Computed values

Within DFT-r2SCAN, B2 CoFe (Pm-3m) is found to have a near-Fermi-level density of states (DOS, window half-width ≈ 0.2 eV) of 0.359 states/eV per atom, a near-E_F spin polarization of -22.60 % and a maximum atom-resolved spin moment of 3.052 μ_B. Measurements on CoFe (Pm-3m) find an ordered moment of 3 μB (B2, for Fe, ordered alloy, approximate value, polarised neutron diffraction).

Within DFT-PBE, WZ GaAs is found to have a shear modulus (VRH average) of 38.96 GPa, a Hill Young's modulus E_H of 96.62 GPa, a second-order elastic constant C11 of 119.5 GPa, a second-order elastic constant C12 of 39.90 GPa and a second-order elastic constant C13 of 25.31 GPa. As measured, GaAs (F-43m) has a Young's modulus of 116 GPa. As measured, GaAs (phase not stated) has a shear modulus of 46.6 GPa (isotropic average).

BaPbHf2O6 (P4/mmm) (+1.5% biaxial strain in the (110) plane) was studied in DFT-PBEsol, where its a equals 4.141 Å, its c-axis lattice parameter equals 8.383 Å, its density equals 9.216 g cm⁻³, its average nearest-neighbor distance equals 2.239 Å, its smallest first-neighbour distance of lead equals 2.890 Å and its distance from lead to the furthest atom in its first coordination sphere equals 2.966 Å.

hexagonal Rb3As was studied in DFT-PBE, where its minimum optical phonon frequency ω_min at the Γ point (imaginary modes negative) equals 35.09 cm-1.

Within SevenNet-l3i5 (machine-learned potential), Zn2GaAl3O8 (Cm) is found to have a shear modulus (VRH average) of 65.61 GPa and a Hill Young's modulus E_H of 175.8 GPa.

HfTiMoN3 (P3m1) ((11-20)-plane biaxial strain: -3%) was studied in PET-OMat-S (machine-learned potential), where its energy difference ΔE with respect to the unstrained lattice equals 20.33 meV/atom and its mean biaxial stress (tension positive) equals -11.46 GPa.

Y2O3 (R-3c) ((0001)-plane biaxial strain: -0.75%) was studied in DFT-PBEsol, where its atomic volume equals 14 A^3/atom. As measured, unstrained Y2O3 (Ia-3) has a volume of 14.87 Å³/atom (diffraction).

SnGeS3Se (P1) (biaxially strained by +3% in the (001) plane, cell otherwise fixed) was studied in DFT-r2SCAN, where its calculated band-gap energy equals 2.4 eV.